First-principles data

Task: estimate the DFT-r2SCAN result for HfAl30MnO48 in P1 (remark: the magnetic order is undecided).
Answer: net moment 0.06 μB/atom

Q: What does DFT-r2SCAN give for Mn8Co13Sb8 in R3m?
A: The net moment is 1.35 μB/atom.

Q: What does DFT-r2SCAN give for Pd2AuPb in P4/mmm?
A: The net moment is 0.00 μB/atom.

Task: estimate the DFT-r2SCAN result for stannite Cu2CdGeSe4 in I-42m.
Answer: net moment 0.00 μB/atom

Q: What does r2SCAN+rVV10 give for SnZn3O2F6 in P2/m?
A: The net moment is 0.00 μB/atom.

Q: What does r2SCANh give for Si16C15N in Pm?
A: The net moment is 0.00 μB/atom.

Task: estimate the DFT-r2SCAN result for ErBeAl in P63mc (remark: 4f moments left out).
Answer: net moment 0.00 μB/atom

Q: What does DFT-r2SCAN give for Hf3TaC3N in Pm-3m?
A: The net moment is 0.00 μB/atom.

Task: estimate the r2SCAN+rVV10 result for dibarium nitride in R-3m.
Answer: net moment 0.00 μB/atom

Q: What does DFT-r2SCAN give for MgHf2N3 in C2/m?
A: The net moment is 0.00 μB/atom.

Task: estimate the r2SCAN+rVV10 result for Co4LaK2Ge4 in I4/mmm.
Answer: net moment 0.00 μB/atom

Task: estimate the DFT-r2SCAN result for Cs8Sn7TeI8O48 in C2.
Answer: net moment 0.00 μB/atom

Task: estimate the DFT-r2SCAN result for Sc5GeS4 in I4/m.
Answer: net moment 0.00 μB/atom

Task: estimate the DFT-r2SCAN result for Bi4K2O11 in R-3c.
Answer: net moment 0.00 μB/atom

Q: What does DFT-r2SCAN give for Zr4Ni5Sn4 in P-43m (remark: the magnetic order is undecided)?
A: The net moment is 0.02 μB/atom.

Q: What does DFT-r2SCAN give for niobium arsenide in Pmmn?
A: The net moment is 0.00 μB/atom.

Q: What does r2SCAN+rVV10 give for BiBaRbTeO6 in F-43m?
A: The net moment is 0.00 μB/atom.

Q: What does DFT-r2SCAN give for Ta6C5Te in P-3m1?
A: The net moment is 0.00 μB/atom.

Task: estimate the DFT-r2SCAN result for Co12Al11P in C2/m.
Answer: net moment 0.00 μB/atom

Q: What does r2SCAN+rVV10 give for YKSe2 in R-3m?
A: The net moment is 0.00 μB/atom.

Task: estimate the DFT-r2SCAN result for Mg14ScY in Cm.
Answer: net moment 0.00 μB/atom

Task: estimate the DFT-r2SCAN result for D019 SnFe3 in P63/mmc.
Answer: net moment 2.00 μB/atom
Experimentally, SnFe3 (P63/mmc) has a net moment of 1.7 μB/atom (at 2 K, by SQUID magnetometry, on a single crystal).

Task: estimate the DFT-r2SCAN result for diiron silicide in P-3m1.
Answer: net moment 1.30 μB/atom

Task: estimate the r2SCAN+U result for Cu3VO4 in I-42m.
Answer: net moment 0.00 μB/atom

Q: What does r2SCAN+U give for Fe3CuO6 in R3?
A: The net moment is 0.30 μB/atom.

Task: estimate the r2SCAN+rVV10 result for Cs5C6 in C2221.
Answer: net moment 0.00 μB/atom

Task: estimate the DFT-PBEsol result for Cu2AlTe3 in Cmc21.
Answer: net moment 0.00 μB/atom

Q: What does DFT-r2SCAN give for Ti5C4Bi in P63/mmc?
A: The net moment is 0.00 μB/atom.

Task: estimate the r2SCAN+rVV10 result for Pr5Sb2Te2 in P4/nmm (remark: 4f moments left out).
Answer: net moment 0.00 μB/atom

Task: estimate the DFT-r2SCAN result for PdZrAs in Pmmn.
Answer: net moment 0.00 μB/atom

Task: estimate the DFT-r2SCAN result for lead dioxide in Pm (remark: the magnetic order is undecided).
Answer: net moment 0.00 μB/atom

Task: estimate the DFT-HSE06 result for Ta2Ba2O7 in Cmcm.
Answer: net moment 0.00 μB/atom